Ag₂GeTe₃ (Imm2, orthorhombic) by PET-OMat-S (machine-learned potential) → atomic volume 32.3 A^3/atom
ZnIr₂Hf (P4/mmm, tetragonal) by OFR2 → atomic volume 15.1 A^3/atom
SiC (Cmmm, orthorhombic) by DFT-LDA → atomic volume 14.2 A^3/atom; vs lab value: SiC (R3m): volume 10.35 Å³/atom (diffraction)
CuCeGe (P6₃/mmc, hexagonal), +1.6% biaxial strain in the (0001) plane by HSE06 hybrid DFT → atomic volume 21.9 A^3/atom; vs lab value: unstrained CuCeGe (P63/mmc): volume 21.28 Å³/atom (diffraction)
HfZnN₂ (P3m1, trigonal) by r2SCAN meta-GGA → atomic volume 12.0 A^3/atom
Mn₂N (P6₃/mmc, hexagonal), at 4 GPa by PET-OMat-S (machine-learned potential) → atomic volume 8.7 A^3/atom
InNb₄C₂P (P-6m2, hexagonal) by PET-MAD-S 1.6 (machine-learned potential) → atomic volume 14.8 A^3/atom
AgNaS (Cmme, orthorhombic) by MACE-MPA-0 (machine-learned potential) → atomic volume 25.0 A^3/atom
RuZr₂Ta₂ (I4/mmm, tetragonal) by r2SCAN meta-GGA (remark: doubtful: it relaxed to a cell whose proportions differ from the given one's by over 8%) → atomic volume 19.6 A^3/atom
Rb4HCl2Br (P2/m), -0.5% uniaxial strain along [100] by DFT (PBEsol) → atomic volume 34.8 A^3/atom
YMg₂As₂ (P-3m1, trigonal) by MS-PBEl → atomic volume 22.6 A^3/atom
Au₅Cr (P4/mmm, tetragonal) by r2SCAN meta-GGA (remark: not the ground state) → atomic volume 17.3 A^3/atom
TlMg₃N (Pm-3m, cubic) by OFR2 → atomic volume 16.3 A^3/atom
theta-Al₂O₃, at 6 GPa by r2SCAN meta-GGA → atomic volume 9.1 A^3/atom; vs lab value: Al2O3 (C2/m) at ambient pressure: volume 9.37 Å³/atom (diffraction)
In₄AgNi (P4/mmm, tetragonal) by HSE06 hybrid DFT → atomic volume 21.7 A^3/atom
NbFePtPd (I-4m2) by r2SCAN meta-GGA → atomic volume 14.9 A^3/atom